First-principles data

Formula; Space group; System; experimental value; Functional; Magnetic moment [μB/atom]
GaCoF6; R-3; +1.5% uniaxial strain along [0001]; -; v2-sregTM; 0.50
Cr3GaHfSe8; R3m; spins up-up-down; -; GGA-PBEsol; 0.23
CoAg2I4; P-42m; spiral order, spins rotating in 120° steps; -; HSE; 0.02
SnCr; P212121; -; -; r²SCAN; 0.00
TaCo7; Fm-3m; -; -; LDA; 0.98
UAsS; I4/mmm; -; UAsS (P4/nmm): saturation moment per atom = 0.39 μB (4.2 K, spontaneous moment from easy-axis magnetisation); r²SCAN; 0.80
Pt2NiCo21; Immm; under 6 GPa; -; rMS-RPBEl; 1.61
Cr2AlInSe6; Cm; spins ferromagnetic; -; r2SCAN+rVV10; 0.60
plutonium antimonide; P63/mmc; -; PuSb (Fm-3m): saturation moment per atom = 0.34 μB (single crystal, 5 K, SQUID magnetization); TM; 2.50
CuCo5; P2/m; +3% (010) biaxial strain; -; TPSS; 1.40
Ni4Fe3Si; I4/mmm; -; -; r²SCAN; 1.33
AlCrF6; P4/mmm; ferromagnetic alignment; -; r²SCAN; 0.38
In2CuCoNi2; P3m1; -1.5% (0001) biaxial strain; -; TM; 0.20
UGeS; P4/nmm; -; -; PBEsol+SOC; 0.47
CoIr2Mo; Amm2; -; -; LDA; 0.08
cobalt(III) oxyfluoride; P41212; fixed TiOF cell; -; HSE; 1.33